DFT results

Q: What does r2SCAN+SOC give for InGaAsSb [P4mm, No. 99] (ε_biax = +1.5% in the (001) plane, all other strains zero)?
A: The average DOS within approximately ±0.2 eV of the Fermi level is 0.347 states/eV per atom, the mean Fermi velocity ⟨vF⟩ is 8.201 10⁵ m/s, the strain energy is 4.097 meV per atom and the mean biaxial stress (tension positive) is 1.662 GPa.

Task: estimate the mTASK result for LiBa₂AgAs₂ [P-6m2, No. 187].
Answer: hole conductivity effective mass (directional harmonic mean) 0.163 m0

Q: What does PBEsol give for ordered Mg₀.₅Zn₀.₅O [R-3m, No. 166]?
A: The energy difference ΔE with respect to the P-6m2 phase is -6.54 meV per atom.

Q: What does PBEsol give for VFeBi [P63/mmc]?
A: The crystallographic density Dx is 11.37 g/cm^3, the mean distance to the closest neighbouring atom is 2.609 Å, the unit cell dimension a is 4.456 Å, the lattice parameter c is 5.364 Å and the mean Bi-site bond distance (CN = 11) is 2.772 Å.

Task: estimate the PET-OMat-S (machine-learned potential) result for Cu₂HgSiSTe₂Se [Cm, No. 8] (under +1.2% shear between [001] and [010]).
Answer: softest optical mode frequency at q = 0 (negative if unstable) 20.64 cm⁻¹

Q: What does r2SCAN give for Co₂ZnPb [Immm, No. 71]?
A: The average DOS within approximately ±0.4 eV of the Fermi level is 0.787 states/eV per atom, the DOS spin polarization near EF is -39.20 %, the maximum phonon frequency at Γ (simulation cell) is 201.7 cm⁻¹ and the largest local spin magnetic moment μ_spin is 0.912 μ_B.

Q: What does PBEsol give for MgAl₂Se₄ [I-42m, No. 121] ((001) in-plane biaxial strain of +1.5%)?
A: The static εr is 8.4.

Q: What does EAM (force field) give for MoPt₃ [Pmmn, No. 59] (remark: without LO-TO splitting)?
A: The highest phonon wavenumber at q = 0 (without LO–TO splitting) is 174 cm⁻¹.

Q: What does r2SCAN give for hexagonal perovskite barium nickel trioxide?
A: The unit cell dimension a is 5.649 Å, the lattice parameter c is 4.779 Å, the crystallographic density Dx is 6.135 g/cm^3, the mean distance to the closest neighbouring atom is 2.060 Å, the shortest Ba nearest-neighbour distance is 2.831 Å and the d_max from Ba to its first coordination shell is 3.007 Å.
When BaNiO3 (P63/mmc) is measured, a = 5.64, c = 4.81 Å (2H hexagonal perovskite, powder, 300 K, XRD).

Q: What does revTPSS give for WMo₂ [Fmmm, No. 69]?
A: The average DOS within approximately ±0.4 eV of the Fermi level is 0.586 states/eV per atom.

Task: estimate the PBEsol result for HfSn₃Zr₄C₂ [Fmmm, No. 69].
Answer: bulk elastic modulus 111 GPa

Q: What does PBE0-1/3+SOC give for scheelite-type yttrium vanadate?
A: The calculated minimum vertical band gap is 6.215 eV.
Experiment gives YVO4 (I41/amd) a band gap of 3.7 eV (host lattice of activated phosphor).

Task: estimate the r2SCAN+rVV10 result for fct iron platinum (+3% [100] uniaxial strain).
Answer: average DOS within approximately ±0.2 eV of the Fermi level 0.659 states/eV per atom, mean Fermi velocity ⟨vF⟩ 4.900 10⁵ m/s, DOS spin polarization near EF -61.28 %, largest local spin magnetic moment μ_spin 3.277 μ_B and longitudinal stress in uniaxial tension (+) or compression (−) 7.341 GPa
Measurements on FePt (P4/mmm) find an ordered moment of 2.8 μB (for Fe, by neutron diffraction, on a bulk sample).

Q: What does HSEsol+SOC give for Ta₂PtAl₃ [P6₃/mmc, No. 194]?
A: The V/N is 15.1 Å3/atom.

Task: estimate the LAK result for WMoVCrC₂ [P4mm, No. 99].
Answer: V/N 11.3 Å3/atom

Task: estimate the r2SCAN+SOC result for In4Al2N5Sb [P3m1] (remark: doubtful).
Answer: average DOS within approximately ±0.4 eV of the Fermi level 0.125 states/eV per atom

Task: estimate the r2SCAN result for CaMgTl₂Br₅Cl [P1, No. 1].
Answer: average high-frequency dielectric constant 3.659 and zero-frequency electronic refractive index (directional average) 1.913

Q: What does PET-MAD-S 1.6+D3(BJ) (machine-learned potential) give for LaH2I [R-3m] (+3% shear strain between [11-20] and [1-100])?
A: The softest optical mode frequency at q = 0 (negative if unstable) is 34.25 cm⁻¹.

Task: estimate the HSE06 result for Y₂GaSi₂ [P4/mbm, No. 127].
Answer: formation energy from the elements -0.77 eV per atom

Q: What does PBEsol give for YNi4Al [Cmmm]?
A: The θD^el is 449.4 K.
As measured, YNi4Al (Haucke compound, P6/mmm) has a Debye temperature of 449.4 K (polycrystal, calorimetric, low-temperature calorimetry).

Q: What does LAK give for Cd5MgS4Te2 [P3m1] (remark: doubtful: it includes the strain energy of another functional's geometry)?
A: The formation energy from the elements is -0.89 eV per atom.

Q: What does SCAN give for TaAu [Pm-3m, No. 221] ((1,1) superlattice)?
A: The average DOS within approximately ±0.4 eV of the Fermi level is 1.046 states/eV per atom.

Task: estimate the MS1 result for α-V2O5 [Pmmn] (-1.5% biaxial strain in the (100) plane).
Answer: V/N 12.7 Å3/atom
Experimentally, unstrained V2O5 (Pmmn) has a volume of 12.65 Å³/atom (diffraction).

Task: estimate the PBEsol result for Sc₃As₂Bi [P-3m1, No. 164].
Answer: softest optical mode frequency at q = 0 (negative if unstable) 87.47 cm⁻¹

Task: estimate the r2SCAN result for ZrVMo [Imma, No. 74].
Answer: average DOS within approximately ±0.2 eV of the Fermi level 1.079 states/eV per atom, isotropically averaged Drude plasma energy 4.027 eV and direction-averaged ρλ 10.16 10⁻¹⁶ Ω m²

Q: What does r2SCAN give for Ge₂SnS₂Se [P3m1, No. 156] (remark: doubtful: it relaxed to a cell whose proportions differ from the given one's by over 8%)?
A: The formation energy from the elements is -0.25 eV per atom.

Q: What does MACE-MPA-0 (machine-learned potential) give for In₅GaP₄Sb₂ [C222, No. 21] (-0.5% [010] uniaxial strain) (remark: without LO-TO splitting)?
A: The highest phonon wavenumber at q = 0 (without LO–TO splitting) is 307 cm⁻¹.

Q: What does MACE-MPA-0 (machine-learned potential) give for YAgOS [R-3m]?
A: The formation energy from the elements is -1.99 eV per atom.

Task: estimate the r2SCAN+rVV10 result for TiNbGa₆ [P4/mmm, No. 123].
Answer: formation energy from the elements -0.40 eV per atom

Task: estimate the HSE06+D3(BJ) result for TeSbI [P2₁/m, No. 11].
Answer: V/N 34.3 Å3/atom
When TeSbI (C2/m) is measured, the volume is 34.63 Å³/atom (diffraction).

Task: estimate the WC result for BaSrAuBi [F-43m, No. 216].
Answer: calculated bandgap energy 0.43 eV

Task: estimate the PBEsol+DMFT result for MgRuO₄ [Pnc2, No. 30] (ε_biax = +1.6% in the (001) plane, all other strains zero).
Answer: maximum long-time d-shell magnetic moment in the paramagnetic phase 0.638 μ_B, largest equal-time local magnetic moment of any d shell 1.799 μ_B and quasiparticle mass enhancement factor m*/mb 1.460